Computed values

In3Ga2P3As2 [Imm2], (100) surface, 6.2 Å film; RPBE; ionisation energy 4.86 eV
orthorhombic ordered Ta0.5Nb0.5 (010) surface [Cmmm], 9.3 Å thick; PBEsol; average distance from each atom to its closest neighbor 2.754 Å; height difference between the highest and lowest nuclei in the film 6.784 Å; minimum nearest-neighbour distance 2.749 Å
orthorhombic titanium orthosilicate [Cmmm]; PBE (remark: doubtful); lowest optical phonon frequency at Γ (imaginary shown as negative) 25.82 cm-1; mean high-frequency relative permittivity 5.748; directionally averaged long-wavelength refractive index 2.398
β-InSe [P63/mmc]; PET-OMAD-S+D3(BJ) (machine-learned potential); formation energy from the elements -0.43 eV per atom; vs experiment: InSe (phase not stated): formation enthalpy -118 kJ/mol, or -0.6115 eV/atom (298.15 K)
trigonal AlGaNAs (11-20) surface [P3m1], 5.4 Å thick; PET-MAD-S 1.6 (machine-learned potential); specific surface energy 0.46 J/m2
orthorhombic Al4Ni3Pt (100) surface [Cmmm], 8.7 Å thick; r2SCAN; average DOS within approximately ±0.2 eV of the Fermi level 0.497 states/eV per atom
orthorhombic Ir2NiSi6 [Immm]; PBEsol; ρ 7.763 g/cm3; average distance from each atom to its closest neighbor 2.375 Å; a-axis length 3.934 Å; lattice parameter b 5.608 Å; cell parameter along the c axis 11.86 Å; average distance d_avg from Ir to the 8 nearest atoms 2.452 Å
In9AlGa2As12 [Cm]; PBE; ρ 5.158 g/cm3; average distance from each atom to its closest neighbor 2.603 Å; a-axis length 7.447 Å; lattice parameter b 12.90 Å; cell parameter along the c axis 14.29 Å; β angle of the conventional unit cell 100.0 degrees
MnP-type platinum monogermanide (001) surface [Pnma], 9.1 Å thick; optB88-vdW; electron work function 4.84 eV
BiSb3Se2Te4, neutral Sb_Se center (next to 1 Bi and 5 Sb) in a sheet, simulation box of 20 atoms; r2SCAN (remark: doubtful); net μ_spin per cell 0.333 μ_B; largest local spin magnetic moment μ_spin 0.046 μ_B
MnP-type nickel monosilicide [Pnma]; r2SCAN+rVV10; average volume per atom 11.8 Å³ per atom; vs experiment: volume 12.15 Å³/atom (diffraction)
cubic BiNb6Sb [Pm-3]; r2SCAN; bulk modulus K 174 GPa